Computed values

Experiment gives unstrained ZnO (P63mc) a volume of 11.80 Å³/atom (diffraction). With WC, we obtain for cubic ZnO (zinc oxide) (F-43m, No. 216) (+1% biaxial strain in the (001) plane) a cell volume per atom of 11.8 Å³ per atom.